We ran r²SCAN on Ac2Se3 (space group Pnma) and found that its volume is 31 Å³/atom.
We ran r2SCAN+rVV10 on Cs3BiO3 (space group P2_13) and found that its volume is 27 Å³/atom.
When CsHf8Nb8Si16Sb9Te7 (space group Cm) is calculated with r2SCAN+rVV10, the volume is 23 Å³/atom.
When BSCl (space group Pnma) is calculated with optB86b-vdW, the volume is 17 Å³/atom.
When CuVO3 (space group R3c) is calculated with r2SCAN+U, the volume is 10 Å³/atom.
When trirutile magnesium bismuthate is calculated with r²SCAN, the volume is 13 Å³/atom.
We ran r²SCAN on Lu2MnHf2N5 (space group C2/m) and found that its volume is 12 Å³/atom.
We ran r²SCAN on BeSi2C2 (space group P3m1) and found that its volume is 10 Å³/atom.
When TiSi2O6 (space group C2) is calculated with r²SCAN, the volume is 14 Å³/atom.
We ran r²SCAN on monoclinic Ba2BiSbO6 and found that its volume is 16 Å³/atom. In experiments on it, the volume is 15.54 Å³/atom (diffraction).
When Be6BN4 (space group P-3m1) is calculated with r²SCAN, the volume is 7 Å³/atom.
We ran r²SCAN on Cs2Sc5Th3As4Te6 (space group R-3m) and found that its volume is 30 Å³/atom.
We ran r2SCAN+rVV10 on MgZn8P2Se6 (space group Imm2) and found that its volume is 21 Å³/atom.
When CsCuAl2Se4 (space group Ima2) is calculated with r²SCAN, the volume is 32 Å³/atom.
When CsBa3Ge4 (space group Pmmn) is calculated with r²SCAN, the volume is 35 Å³/atom.
When K3LaIrO6 (space group R-3c) is calculated with r2SCANh, the volume is 17 Å³/atom.